Benchmark for anti-Th3P4-type Y4Sb3

Volume: calculated: DFT (PBE) 27.87 Å³/atom; r2SCAN+rVV10 27.72 Å³/atom; DFT (r2SCAN) 28.05 Å³/atom | experiment: 26.47 Å³/atom (diffraction)
Lattice constant a: calculated: DFT (r2SCAN) 9.203 Å | experiment: 9.05 Å (diffraction)